Calculated properties

We ran PET-OMat-S (machine-learned potential) on ScV3N4 (space group Cmmm) and found that its isotropic shear modulus μ (Hill approximation) is 156.8 GPa, its Hill Young's modulus E_H is 394.9 GPa, its Voigt-Reuss-Hill Poisson ratio ν_VRH is 0.260, its polycrystalline longitudinal sound velocity is 9.258 km s⁻¹, its speed of sound (shear waves, polycrystal) is 5.276 km s⁻¹ and its Debye temperature from elastic constants is 828.5 K. When SiO2 (space group C2) (-1.6% biaxial strain parallel to (010)) is calculated with HISS, the lowest zone-center optical phonon frequency (negative if imaginary) is 34.89 cm^-1. When Ta9Sn2Pb (space group C2/m) (-3.6% biaxial strain in the (100) plane, other dimensions held) is calculated with r2SCAN, the average DOS within approximately ±0.4 eV of the Fermi level is 0.625 states/eV per atom, the energy relative to the unstrained structure is 72.75 meV atom⁻¹ and the mean in-plane stress σ_∥ (positive = tensile) is -18.89 GPa. When CuIn3N2S2 (space group P-4m2) is calculated with SevenNet-l3i5 (machine-learned potential), the c44 is 43.73 GPa, the Voigt-Reuss-Hill Poisson ratio ν_VRH is 0.344, the polycrystalline longitudinal sound velocity is 4.962 km s⁻¹, the speed of sound (shear waves, polycrystal) is 2.422 km s⁻¹ and the Debye temperature from elastic constants is 305.8 K. We ran r2SCAN on SiTe2 (space group I-42d) (-1.6% uniaxial strain parallel to [001]) and found that its lattice constant a is 6.524 Å, its c is 9.744 Å, its mass per unit volume is 4.537 g/cm³, its average distance from each atom to its closest neighbor is 2.527 Å, its shortest Si–neighbor distance in the first coordination shell is 2.527 Å and its longest Si bond length in the first coordination shell is 2.527 Å. Experiment gives unstrained SiTe2 (phase not stated) a density of 4.39 g/cm³. When YZnPO (space group P4/nmm) is calculated with HSE06, the theoretical min. direct gap is 2.041 eV. We ran PBEsol on Rb2LiIrBr6 (space group P-3m1) (-2.4% biaxial strain in the (11-20) plane) and found that its V/N is 28.5 Å³ per atom. When anatase TiO2 (-2% biaxial strain parallel to (100)) is calculated with HSE06, the theoretical min. direct gap is 3.990 eV. As measured, unstrained TiO2 (anatase, I41/amd) has a smallest direct gap of 3.98 eV (experiment quoted from earlier work). When TaZrC2 (space group R3m) is calculated with optB88-vdW, the theoretical energy gap is 0.00 eV. When NaTbO2 (space group I4_1/amd) (+0.5% biaxial strain parallel to (001)) is calculated with PBEsol, the V/N is 13.7 Å³ per atom. When MgTiF6 (space group R-3) is calculated with PET-OMat-S (machine-learned potential) (remark: doubtful: this method may have relaxed the cell to another structure than the given one), the V/N is 14.7 Å³ per atom. When Zr6InGa2N3 (space group C2/m) is calculated with PBEsol, the formation energy from the elements is -1.22 eV/atom. When beta-Ga2Se3 (space group Cc) (+3% biaxial strain parallel to (010)) is calculated with PET-OMat-S (machine-learned potential), the V/N is 27.5 Å³ per atom. Measurements on unstrained Ga2Se3 (Cc) find a volume of 24.56 Å³/atom (diffraction). We ran PBEsol+DMFT on MnIn (space group P6/mmm) (+1% uniaxial strain parallel to [11-20]) and found that its largest long-lived d-shell local moment in the paramagnetic state is 3.458 μB and its largest unscreened (instantaneous) d-shell local moment is 3.617 μB. When HfNb3CN2 (space group Imm2) is calculated with PBEsol, the bulk modulus is 268 GPa. When Hf4GeC2S (space group P-6m2) is calculated with PBEsol (remark: without LO-TO splitting), the highest optical phonon frequency at Γ is 607 cm^-1.